First-principles data

Compound & Space group & System & lab value & Method & Remark & Result \\
\hline
AgInTe₂(11-20) slab & R3m & 8.8 Å film & - & PW91 & - & electron affinity 4.37 eV \\
Sc₂Ga₃AlN₆ & Cm & - & - & GGA-PBEsol & - & density ρ 4.667 g/cc; average nearest-neighbour interatomic distance 1.951 Å; cell length a 16.97 Å; lattice constant b 3.243 Å; c-axis length 5.615 Å; lattice angle β of the conventional cell 109.3 ° \\
ordered Sc₀.₅In₀.₅N(110) slab & P4/mmm & 4.6 Å film & - & GGA-PBE & doubtful: the gap is so narrow that the bands may be crossed or inverted & calculated direct gap Eg,dir 0.586 eV \\
TaMoC₂ & P-6m2 & N_C center, 1 in 24 & - & r²SCAN & - & substitutional energy -1.97 eV \\
MoVS₄ & P-6m2 & Te_S center (next to 3 Mo), 1 in 16 & - & SevenNet-l3i5 (machine-learned potential) & doubtful: it includes the strain energy of another functional's geometry & substitutional energy 1.14 eV \\
ordered Ge₀.₈₇₅Sn₀.₁₂₅ & P3m1 & Snᵢ (q = 0) center, 32-atom cell & - & GGA-PBEsol & - & maximum atomic displacement in the host lattice 1.727 Å \\
Na₂CdSnS₄(001) slab & I-42m & 9.9 Å film & - & HSE06@PBE & - & calculated energy band gap 1.28 eV \\
ordered Hf₀.₅Zr₀.₅N(10-10) slab & R-3m & 3.7 Å film & - & r²SCAN & - & D(E) averaged from about 0.2 eV below to about 0.2 eV above EF 0.425 states/eV per atom \\
GaP(0001) slab & R-3m & 6.3 Å film & GaP (cubic, F-43m): electron affinity = 4 eV & r2SCAN+D3(BJ) & - & electron affinity 2.91 eV \\
CdSnSb2 & R3m & Ga substituting for Sn, 1 in 7 & - & GGA-PBEsol & - & substitutional energy -0.16 eV \\
ilmenite CoTiO₃(0001) slab & - & 9.3 Å film & - & r²SCAN & - & electron affinity 3.46 eV \\
Ta2ZnS4 & P-3m1 & sheet, 2 layers & - & PBE+D3(BJ) & - & electron work function 5.29 eV \\
AlI3O9 & P63 & - & - & HSE06@PBE & - & calculated energy band gap 4.73 eV \\
ordered CuIn₀.₅Al₀.₅O₂ & C2/m & Pd_Cu center, 25% Pd & - & PBEsol+U & - & total magnetic moment per cell 0.999 μB; max. atomic spin moment ms 0.403 μB \\
InGa₂P₃(010) slab & Imm2 & 17.7 Å film & - & PET-MAD-S 1.6 (machine-learned potential) & - & surface energy per unit area 0.83 J m-2 \\
ordered WS₀.₅Se₁.₅ & Pmn2₁ & S_W (q = 0) center (next to 6 Se), 24-atom cell & - & HSE & doubtful: the k-points may have missed a band edge, or a crossing of bands & calculated HOMO-LUMO gap 0.264 eV \\
GaIn₂B₅N₈ & Pm & - & - & GGA-PBEsol & doubtful & mean clamped-ion dielectric constant 6.305; directionally averaged long-wavelength refractive index 2.511 \\
TiMo(110) slab & C2/m & 6.9 Å film & - & LDA & - & D(E) averaged from about 0.2 eV below to about 0.2 eV above EF 1.199 states/eV per atom \\
GaSb & - & Cd_Ga center, 12.5% Cd & - & r²SCAN & - & cell length a 6.175 Å; avg. dopant–NN distance (4 neighbors) 2.737 Å; atomic volume change ΔΩ/Ω0 2.036 % \\
CaAsTe₃ & R-3 & two-dimensional crystal, 1 layer & - & MACE-MPA-0+D3(BJ) (machine-learned potential) & - & cleavage energy 0.38 J m-2 \\
rhombohedral MoS₂ & - & - & volume = 17.68 Å³/atom (diffraction) & PBE+D3(BJ) & - & atomic volume 17.2 Å3/atom \\
BiSbSeTe₂ & - & Sn_Bi center in a sheet, 1 in 4 & - & HSE & doubtful & electron work function 5.08 eV \\
MgTe & F-43m & (110) surface, 20.7 Å film & bulk MgTe (zincblende, F-43m): band gap = 3.4 eV (direct, low temperature) & PBE+D3 & - & calculated direct gap Eg,dir 2.087 eV \\
Ni₃Cu₂Ag₃Sn₄ & P2/m & - & - & MACE-MPA-0 (machine-learned potential) & - & atomic volume 17.8 Å3/atom \\
SnGe₂Si₂₁ & Cm & - & - & GFN1-xTB (tight binding) & - & me* 0.37 m_e \\
orthorhombic MgSiN₂(010) slab & Pna2₁ & 12.9 Å film & - & HSE06@PBE & - & electron affinity 2.05 eV \\
Ag2InGaSe4 & I-4 & neutral In-on-Ag antisite (site 2 of 2), 32-atom cell & - & GGA-PBEsol & - & average displacement of first-nearest-neighbor atoms away from the defect site 0.085 Å; maximum atomic displacement in the host lattice 0.121 Å \\
hexagonal ZnS(10-10) slab & - & 13.3 Å film & bulk ZnS (2H, P63mc): band gap = 3.91 eV (2 K, gap at Gamma) & HSE06@PBE & - & calculated direct gap Eg,dir 3.306 eV \\
La₂Ni₂I & P-6m2 & - & - & LDA & - & atomic volume 24.3 Å3/atom \\
PtCu & - & (11-20)-oriented film, about 10 Å thick ({110} on the underlying cubic axes), with Ag for the outermost Cu & - & RPBE & - & calculated energy band gap 0.00 eV \\
ordered Mg₀.₅Zn₀.₅O(010) slab & Cm & 4.9 Å film & Mg0.5Zn0.5O (alloy): band gap = 4.5 eV (film) & GGA-PBEsol & - & calculated energy band gap 2.14 eV \\
Zr₂TiPtSi₄ & Pm & - & - & GGA-PBEsol & doubtful: the average over energy may be far from the value at the Fermi level itself, and can even change the other way & D(E) averaged from about 0.4 eV below to about 0.4 eV above EF 0.512 states/eV per atom \\